orthorhombic CoNi5Si3 (cobalt nickel silicide) (Pnma, #62); r2SCAN+DMFT at 600 K with a fixed double counting, paramagnetic; paramagnet's gap by DMFT 0.0 eV; mass enhancement by DMFT 1.29; electronic heat capacity coefficient γ by DMFT, per formula unit 7.3 mJ/(mol K²); largest instantaneous local moment along one axis by DMFT 1.35 μB; paramagnet's largest lasting local moment along one axis by DMFT 0.15 μB
tetragonal Fe4CoB3 (iron cobalt boride) (I4/mcm, #140), u: 7.1, double counting: fixed, bands: r2scan, kelvin: 600; r2SCAN+DMFT at 600 K with U = 7.1 eV and a fixed double counting, paramagnetic; paramagnet's gap by DMFT 0.0 eV; paramagnet's largest lasting local moment along one axis by DMFT 0.59 μB; largest instantaneous local moment along one axis by DMFT 1.83 μB
hexagonal intermetallic HfNbMn4 (P63mc, #186), double counting: fixed, bands: r2scan, kelvin: 600; r2SCAN+DMFT at 600 K with a fixed double counting, paramagnetic; paramagnet's gap by DMFT 0.0 eV; mass enhancement by DMFT 1.43; electronic heat capacity coefficient γ by DMFT, per formula unit 28.8 mJ/(mol K²); paramagnet's largest lasting local moment along one axis by DMFT 0.51 μB; largest instantaneous local moment along one axis by DMFT 2.04 μB
tetragonal intermetallic Mo3Cr (P4/nmm, #129), u: 5.7, j: 0.76, double counting: fixed, bands: r2scan, kelvin: 600; r2SCAN+DMFT at 600 K with U = 5.7 eV, J = 0.76 eV and a fixed double counting, paramagnetic; paramagnet's gap by DMFT 0.0 eV; mass enhancement by DMFT 1.31; electronic heat capacity coefficient γ by DMFT, per formula unit 6.8 mJ/(mol K²); paramagnet's largest lasting local moment along one axis by DMFT 0.31 μB; largest instantaneous local moment along one axis by DMFT 2.11 μB
1T-TiSe2 (P-3m1); PBEsol+DMFT at 600 K with a fixed double counting, paramagnetic; paramagnet's gap by DMFT 0.0 eV; mass enhancement by DMFT 1.12; electronic heat capacity coefficient γ by DMFT, per formula unit 1.6 mJ/(mol K²); largest instantaneous local moment along one axis by DMFT 1.47 μB; paramagnet's largest lasting local moment along one axis by DMFT 0.05 μB; vs measured: band gap = 0.07 eV
orthorhombic intermetallic Ti6Mn5Ir (Immm, #71); PBEsol+DMFT at 600 K with a fixed double counting, paramagnetic; paramagnet's gap by DMFT 0.0 eV; mass enhancement by DMFT 1.46; electronic heat capacity coefficient γ by DMFT, per formula unit 34.4 mJ/(mol K²); largest instantaneous local moment along one axis by DMFT 2.01 μB; paramagnet's largest lasting local moment along one axis by DMFT 0.53 μB
orthorhombic intermetallic ScFeAl (Imma, #74), double counting: fixed, bands: r2scan, kelvin: 600; r2SCAN+DMFT at 600 K with a fixed double counting, paramagnetic; paramagnet's gap by DMFT 0.0 eV; paramagnet's largest lasting local moment along one axis by DMFT 0.80 μB; largest instantaneous local moment along one axis by DMFT 1.92 μB
tetragonal FeNiB (iron nickel boride) (P4/nbm, #125), double counting: fixed, bands: r2scan, kelvin: 600; r2SCAN+DMFT at 600 K with a fixed double counting, paramagnetic; paramagnet's gap by DMFT 0.0 eV; paramagnet's largest lasting local moment along one axis by DMFT 0.85 μB; largest instantaneous local moment along one axis by DMFT 1.93 μB
cubic FeSi2 (iron silicide) (Fm-3m, #225); PBEsol+DMFT at 600 K with a fixed double counting, paramagnetic; paramagnet's gap by DMFT 0.0 eV; mass enhancement by DMFT 1.34; electronic heat capacity coefficient γ by DMFT, per formula unit 9.3 mJ/(mol K²); largest instantaneous local moment along one axis by DMFT 1.61 μB; paramagnet's largest lasting local moment along one axis by DMFT 0.31 μB; vs measured: FeSi2 (Cmce): band gap = 0.88 eV (thermal gap extrapolated to 0 K, intrinsic range, resistivity vs temperature)
rhombohedral intermetallic CoNi4 (R-3m, #166); r2SCAN+DMFT at 600 K with a fixed double counting, paramagnetic; paramagnet's gap by DMFT 0.0 eV; largest instantaneous local moment along one axis by DMFT 1.58 μB; paramagnet's largest lasting local moment along one axis by DMFT 0.73 μB
cubic intermetallic Fe6NiPt (Fm-3m, #225), double counting: fixed, bands: pbesol, kelvin: 600; PBEsol+DMFT at 600 K with a fixed double counting, paramagnetic; paramagnet's gap by DMFT 0.0 eV; paramagnet's largest lasting local moment along one axis by DMFT 2.04 μB; largest instantaneous local moment along one axis by DMFT 2.52 μB
trigonal Co9 Ni3 Sc1 Sn9 Zr8 (P31m, #157); r2SCAN+DMFT at 600 K with a fixed double counting, paramagnetic; paramagnet's gap by DMFT 0.0 eV; largest instantaneous local moment along one axis by DMFT 1.46 μB; paramagnet's largest lasting local moment along one axis by DMFT 0.59 μB
orthorhombic Nb8Fe7IrSb8 (niobium iron iridium antimonide) (Imm2, #44); PBEsol+DMFT at 600 K with a fixed double counting, paramagnetic; paramagnet's gap by DMFT 0.0 eV; mass enhancement by DMFT 1.25; electronic heat capacity coefficient γ by DMFT, per formula unit 50.0 mJ/(mol K²); largest instantaneous local moment along one axis by DMFT 1.75 μB; lasting local moment by DMFT 0.23 μB
tetragonal Mn2Nb5O4 (manganese niobium oxide) (I4/mmm, #139), double counting: following, bands: pbesol, kelvin: 600; PBEsol+DMFT at 600 K, paramagnetic; paramagnet's gap by DMFT 0.0 eV; mass enhancement by DMFT 1.28; electronic heat capacity coefficient γ by DMFT, per formula unit 12.5 mJ/(mol K²); lasting local moment by DMFT 0.31 μB; instantaneous local moment by DMFT 1.85 μB
cubic intermetallic Fe3Co4Ga (Im-3m, #229), double counting: fixed, bands: pbesol, kelvin: 600; PBEsol+DMFT at 600 K with a fixed double counting, paramagnetic; paramagnet's gap by DMFT 0.0 eV; paramagnet's largest lasting local moment along one axis by DMFT 2.47 μB; largest instantaneous local moment along one axis by DMFT 2.71 μB
Ti6V9Al (Pm-3m), double counting: fixed, bands: pbesol, kelvin: 600; PBEsol+DMFT at 600 K with a fixed double counting, paramagnetic; paramagnet's gap by DMFT 0.0 eV; mass enhancement by DMFT 1.62; electronic heat capacity coefficient γ by DMFT, per formula unit 136.3 mJ/(mol K²); paramagnet's largest lasting local moment along one axis by DMFT 0.93 μB; largest instantaneous local moment along one axis by DMFT 2.15 μB
hexagonal CsNi3S4 (cesium nickel sulfide) (P6/mmm, #191), double counting: fixed, kelvin: 600; PBEsol+DMFT at 600 K with a fixed double counting, paramagnetic; paramagnet's gap by DMFT 0.0 eV; mass enhancement by DMFT 1.40; electronic heat capacity coefficient γ by DMFT, per formula unit 32.5 mJ/(mol K²); paramagnet's largest lasting local moment along one axis by DMFT 0.20 μB; largest instantaneous local moment along one axis by DMFT 1.01 μB
Mn2TiTe4 (Cmmm), double counting: fixed, bands: pbesol, kelvin: 600; PBEsol+DMFT at 600 K with a fixed double counting, paramagnetic; paramagnet's gap by DMFT 0.0 eV; paramagnet's largest lasting local moment along one axis by DMFT 4.16 μB; largest instantaneous local moment along one axis by DMFT 4.23 μB
orthorhombic Mn2C (manganese carbide) (Pnnm, #58); PBEsol+DMFT at 600 K with a fixed double counting, paramagnetic; paramagnet's gap by DMFT 0.0 eV; largest instantaneous local moment along one axis by DMFT 2.68 μB; lasting local moment by DMFT 1.99 μB
tetragonal SrCoSi (strontium cobalt silicide) (P4/nmm, #129), double counting: fixed, bands: pbesol, kelvin: 600; PBEsol+DMFT at 600 K with a fixed double counting, paramagnetic; paramagnet's gap by DMFT 0.0 eV; mass enhancement by DMFT 1.12; electronic heat capacity coefficient γ by DMFT, per formula unit 4.1 mJ/(mol K²); paramagnet's largest lasting local moment along one axis by DMFT 0.09 μB; largest instantaneous local moment along one axis by DMFT 1.34 μB
orthorhombic Pd3Se (palladium selenide) (Cmcm, #63); PBEsol+DMFT at 600 K with a fixed double counting, paramagnetic; paramagnet's gap by DMFT 0.0 eV; mass enhancement by DMFT 1.09; electronic heat capacity coefficient γ by DMFT, per formula unit 2.1 mJ/(mol K²); largest instantaneous local moment along one axis by DMFT 0.72 μB; paramagnet's largest lasting local moment along one axis by DMFT 0.02 μB
trigonal Al1 Ga1 Hf2 Mn6 Nb2 (P-3m1, #164); r2SCAN+DMFT at 600 K with a fixed double counting, paramagnetic; paramagnet's gap by DMFT 0.0 eV; largest instantaneous local moment along one axis by DMFT 2.25 μB
hexagonal MgVMo3N6 (magnesium vanadium molybdenum nitride) (P-6c2, #188), double counting: fixed, bands: r2scan, kelvin: 300; r2SCAN+DMFT at 300 K with a fixed double counting, paramagnetic; paramagnet's gap by DMFT 0.0 eV; paramagnet's largest lasting local moment along one axis by DMFT 0.83 μB; largest instantaneous local moment along one axis by DMFT 1.78 μB
tetragonal intermetallic Ti3OsIr (P4mm, #99), double counting: fixed, bands: r2scan, kelvin: 600; r2SCAN+DMFT at 600 K with a fixed double counting, paramagnetic; paramagnet's gap by DMFT 0.0 eV; mass enhancement by DMFT 1.09; electronic heat capacity coefficient γ by DMFT, per formula unit 4.3 mJ/(mol K²); paramagnet's largest lasting local moment along one axis by DMFT 0.08 μB; largest instantaneous local moment along one axis by DMFT 1.59 μB